DFT results

| compound | space group | case | experiment | functional | result |
|---|---|---|---|---|---|
| CdHgSe$_{2}$ | P3m1 | -1.5% uniaxial strain along [1-100] | - | Stillinger-Weber (force field) | lowest ω$_{opt}$(Γ) (< 0 if imaginary) 58.49 cm^-1 |
| HgZnSTe | Pmm2 | +1.6% biaxial strain in the (001) plane | - | Stillinger-Weber (force field) | lowest ω$_{opt}$(Γ) (< 0 if imaginary) 84.07 cm^-1 |
| trigonal Te | P3121 | +3.6% biaxial strain in the (0001) plane, other dimensions held | - | PET-OMAD-S+D3(BJ) (machine-learned potential) | lowest ω$_{opt}$(Γ) (< 0 if imaginary) 47.97 cm^-1 |
| TiSi | Cmmm | +2% uniaxial strain along [010] | - | GGA-PBEsol | lowest ω$_{opt}$(Γ) (< 0 if imaginary) 123.8 cm^-1 |
| Cr$_{2}$CoGa | Fm-3m | - | - | PET-OMat-S (machine-learned potential) | lowest ω$_{opt}$(Γ) (< 0 if imaginary) 160.1 cm^-1 |
| WMoS$_{2}$Se$_{2}$ | P-6m2 | +1.5% uniaxial strain along [1-100] | - | PBE+D3(BJ) | lowest ω$_{opt}$(Γ) (< 0 if imaginary) 28.70 cm^-1 |
| NaBiTi$_{2}$O$_{6}$ | P4mm | - | - | MACE-MPA-0 (machine-learned potential) | lowest ω$_{opt}$(Γ) (< 0 if imaginary) 88.02 cm^-1 |
| SnSi5C6 | P31m | - | - | PET-OMat-S (machine-learned potential) | lowest ω$_{opt}$(Γ) (< 0 if imaginary) 189.5 cm^-1 |
| C | - | sheet, +0.8% biaxial strain in its plane | - | WC | lowest ω$_{opt}$(Γ) (< 0 if imaginary) 878.5 cm^-1 |
| CuPt-ordered GaAlAs$_{2}$ | - | -3% uniaxial strain along [0001] | - | GGA-PBE | lowest ω$_{opt}$(Γ) (< 0 if imaginary) 61.76 cm^-1 |
| HgIn | R-3m | +2.4% biaxial strain in the (0001) plane, other dimensions held | - | GGA-PBEsol | lowest ω$_{opt}$(Γ) (< 0 if imaginary) 60.17 cm^-1 |
| Hf2WGeO8 | P2 | - | - | PET-OMat-S (machine-learned potential) | lowest ω$_{opt}$(Γ) (< 0 if imaginary) 63.43 cm^-1 |
| B$_{2}$NP | R3m | +1.6% biaxial strain in the (11-20) plane, other dimensions held | - | LDA | lowest ω$_{opt}$(Γ) (< 0 if imaginary) 303.8 cm^-1 |
| Rb$_{2}$BrI | P4/mmm | - | - | GGA-PBE | lowest ω$_{opt}$(Γ) (< 0 if imaginary) 33.53 cm^-1; average ε$_{∞}$ 2.994 |
| ScGaO$_{3}$ | R3c | - | - | GGA-PBEsol | lowest ω$_{opt}$(Γ) (< 0 if imaginary) 164.4 cm^-1 |
| SnGeS$_{2}$ | R-3m | - | - | MACE-MPA-0 (machine-learned potential) | lowest ω$_{opt}$(Γ) (< 0 if imaginary) -55.73 cm^-1 |
| TiAl | P-6m2 | at 4 GPa | - | GGA-PBEsol | lowest ω$_{opt}$(Γ) (< 0 if imaginary) 189.0 cm^-1 |
| InGaP$_{2}$ | P3m1 | - | - | GGA-PBEsol | lowest ω$_{opt}$(Γ) (< 0 if imaginary) 59.79 cm^-1 |
| CdSiCS | P3m1 | - | - | MACE-MPA-0 (machine-learned potential) | lowest ω$_{opt}$(Γ) (< 0 if imaginary) 77.74 cm^-1 |
| MoSeTe | P-6m2 | -1% biaxial strain in the (0001) plane | - | LDA | lowest ω$_{opt}$(Γ) (< 0 if imaginary) 30.77 cm^-1 |
| Pt$_{2}$ZnAg | P4/mmm | -2% biaxial strain in the (001) plane | - | GGA-PBE | lowest ω$_{opt}$(Γ) (< 0 if imaginary) 101.1 cm^-1 |
| RbAgI$_{2}$ | P-3m1 | - | - | WC | lowest ω$_{opt}$(Γ) (< 0 if imaginary) 56.73 cm^-1 |
| Ta$_{2}$NbP$_{3}$ | P-62c | - | - | PET-OMat-S (machine-learned potential) | lowest ω$_{opt}$(Γ) (< 0 if imaginary) -64.71 cm^-1 |
| Zn$_{5}$Se$_{2}$Te$_{3}$ | R3m | - | - | PET-MAD-S 1.6 (machine-learned potential) | lowest ω$_{opt}$(Γ) (< 0 if imaginary) 33.95 cm^-1 |
| Zr$_{2}$As$_{3}$PS$_{12}$ | Pm | - | - | GGA-PBE | lowest ω$_{opt}$(Γ) (< 0 if imaginary) 50.27 cm^-1 |
| MoP | P-6m2 | - | - | r²SCAN | lowest ω$_{opt}$(Γ) (< 0 if imaginary) 397.6 cm^-1 |
| GeSiO$_{4}$ | Pmn2$_{1}$ | +1.5% shear strain between [001] and [100] | - | GGA-PBEsol | lowest ω$_{opt}$(Γ) (< 0 if imaginary) 177.7 cm^-1 |
| HfV$_{3}$N$_{4}$ | P4/mmm | - | - | SevenNet-l3i5 (machine-learned potential) | lowest ω$_{opt}$(Γ) (< 0 if imaginary) -201.8 cm^-1 |
| K$_{4}$HgP$_{2}$ | R-3m | - | - | GGA-PBE | lowest ω$_{opt}$(Γ) (< 0 if imaginary) 49.63 cm^-1 |
| CsV$_{2}$P$_{2}$ | I4/mmm | - | - | MACE-MPA-0 (machine-learned potential) | lowest ω$_{opt}$(Γ) (< 0 if imaginary) 87.66 cm^-1 |
| cristobalite-type BPO$_{4}$ | - | -1% uniaxial strain along [110] | unstrained BPO4 (high-cristobalite type, I-4): refractive index 1.597 (at 589 nm, mean index); unstrained BPO4 (tetragonal I-4): electronic permittivity 2.7 (single crystal, in the basal plane, 300 K, FTIR reflectivity) | r²SCAN | lowest ω$_{opt}$(Γ) (< 0 if imaginary) 239.9 cm^-1; average ε$_{∞}$ 2.539; direction-averaged n(0) 1.593 |
| NiSb$_{2}$ | Pnnm | - | - | GGA-PBEsol | lowest ω$_{opt}$(Γ) (< 0 if imaginary) 87.00 cm^-1 |